[EAM (force field)] Al3Cu (P-3m1), (10-10)-oriented surface, 9.7 Å thick layer: surface energy per unit area = 0.93 J m⁻²
[PET-MAD-S 1.6 (machine-learned potential)] Ge5Si (Cm), In_Si, +1.5% biaxial strain in the (11-20) plane (cubic {110}), 1 in 4 substituted: substitution energy = 0.18 eV
[MACE-MPA-0 (machine-learned potential)] ordered Sn0.5Ge0.25Si0.25 (R3m): min. optical phonon freq. at Γ (imag. as negative) = 47.01 1/cm
[r2SCAN+rVV10] PbGeO2 (Pc) (remark: doubtful: it includes the strain energy of another functional's geometry): E_form = -1.38 eV atom⁻¹
[DFT-PBEsol] InAlSeTe, sheet: unit-cell parameter a = 3.988 angstrom, mean nearest-neighbor separation = 2.619 angstrom, geometric thickness (center to center of the outermost atoms) = 5.238 angstrom, mean nearest-neighbour (NN) distance of aluminum for a coordination number of 4 = 2.559 angstrom
[DFT-r2SCAN] GeP3 (R-3m), neutral Vac_Ge, 32-atom cell, Ge-rich growth conditions (remark: doubtful: it includes the strain energy of another functional's geometry): formation energy E_f = 0.81 eV
[PBE+D3] InAlGa2O6 (R3), Cd_Ga (site 2 of 2), 1 of 8 replaced: total magnetization of the cell = 1 μ_B, largest atomic spin magnetic moment = 0.100 μ_B
[rev-vdW-DF2] TaNb3N4 (Pmm2), neutral Nb vacancy (site 3 of 3), 32-atom cell: DOS near E_F (about ±0.4 eV) = 0.266 states/eV per atom
[DFT-PBEsol] Bi2Ca (Cmcm), (001)-oriented surface, 6.8 Å thick layer: mean nearest-neighbor separation = 3.242 angstrom, vertical distance between the film's topmost and bottommost nuclei = 4.761 angstrom, closest atom–atom distance = 3.096 angstrom
[PBE+D3(BJ)] NbW2MoS8 (Cm), P substituting for S (site 6 of 8), 6.25% P: DOS near E_F (about ±0.4 eV) = 0.335 states/eV per atom
[HSE06@PBE] Ga2TeSe (R3m), sheet, 1 layer (remark: doubtful): VBM depth below vacuum = 5.80 eV
[PET-MAD-S 1.6 (machine-learned potential)] Mg2Cd2S3Te (Pm): E_form = -1.10 eV atom⁻¹
[DFT-PBE] Ca4PBiO (I4mm), neutral P_i, calculated in a cell of 35 atoms: largest displacement magnitude among host-lattice atoms = 1.107 angstrom
[DFT-r2SCAN] Zn5S2Se2Te (Imm2), (010) surface, 6.0 Å film (remark: doubtful: the cells may differ in a second way, such as a distortion that only some of them made, so their differences needn't come from the stated change): electron affinity = 3.57 eV
[vdW-DF-C09] Al2Bi2Cu2S3Cl8 (P6_3/m), 2D sheet, 2-layer stack: electron affinity = 5.05 eV
[DFT-PBEsol] Ta2O5 (Pbam): unit-cell parameter a = 5.698 angstrom, b-axis length = 11.97 angstrom, unit cell dimension c = 3.572 angstrom
[DFT-PBE] ZnSrPF, film with its surfaces parallel to the (100) planes, around 8 angstroms thick, outermost zinc swapped out for nickel: DOS near E_F (about ±0.2 eV) = 0.304 states/eV per atom
[PET-OMat-S (machine-learned potential)] anti-bixbyite Mg3P2, As_P (site 1 of 2), 1 of 16 replaced: substitution energy = 0.18 eV
[DFT (LDA)] TiSi5C6 (P3m1), N_C (site 6 of 6), doped with 16.7% nitrogen (remark: doubtful): total magnetization of the cell = 0.380 μ_B, largest atomic spin magnetic moment = 0.357 μ_B
[PW91] LuNaO2 (I4_1/amd): calculated band gap = 3.93 eV
[DFT-HSE06] PbMgC2N4 (C2/m): calculated max. energy gap near E_F = 1.713 eV, calculated highest occupied to lowest unoccupied eigenvalue gap = 1.713 eV
[PBE+D3] Al2Ga4N3P3 (P3m1), neutral Vac_P (site 3 of 3), 36-atom cell, chemical potentials of the pure elements (remark: doubtful: it includes the strain energy of another functional's geometry): formation energy E_f = 1.85 eV
[PBE0@PBE] MgZnO2 (R-3m): calculated direct gap E_g,dir = 5.563 eV; vs experiment: MgZnO2 (alloy, P63mc): band gap = 4.5 eV (film)
[DFT-PBEsol] Pb3SeTe2 (Immm), (001)-oriented surface, 6.7 Å thick layer: work function φ = 4.58 eV
[DFT-PBE] PdCoFe2 (P4/mmm): bulk modulus B_0 = 174 GPa
[PBEsol+D3] InTe (P6_3/mmc), 2D sheet, 2-layer stack: electron affinity = 3.92 eV
[PET-OMat-S (machine-learned potential)] GaAl3As3Bi (R3m), (11-20) surface, 6.2 Å film: surface energy per unit area = 0.52 J m⁻²
[PW91] ScIn2GaO6 (R3), neutral In-on-Sc antisite, 40-atom cell, from the pure elements (remark: doubtful: it includes the strain energy of another functional's geometry): formation energy E_f = 5.37 eV
[rSCAN] V2AlC MAX phase (P63/mmc), Sn substituting for Al, 1 in 8 (remark: doubtful: it includes the strain energy of another functional's geometry): substitution energy = 0.81 eV
[DFT-PBEsol] tetragonal BaPbO3 (I4/mcm): unit-cell parameter a = 5.993 angstrom, unit cell dimension c = 8.714 angstrom, density = 8.329 g/cm³, mean nearest-neighbor separation = 2.284 angstrom, closest atom–atom distance = 2.165 angstrom; vs experiment: BaPbO3 (perovskite type): density = 8.352 g/cm³ (X-ray cell volume)
[SevenNet-0 (machine-learned potential)] SnHgCO (R3m): bulk modulus B_0 = 109 GPa
[r2SCAN+D3(BJ)-ATM+SOC] hexagonal WSi2, neutral Vac_W, 27-atom cell, W-rich growth conditions: formation energy E_f = 2.24 eV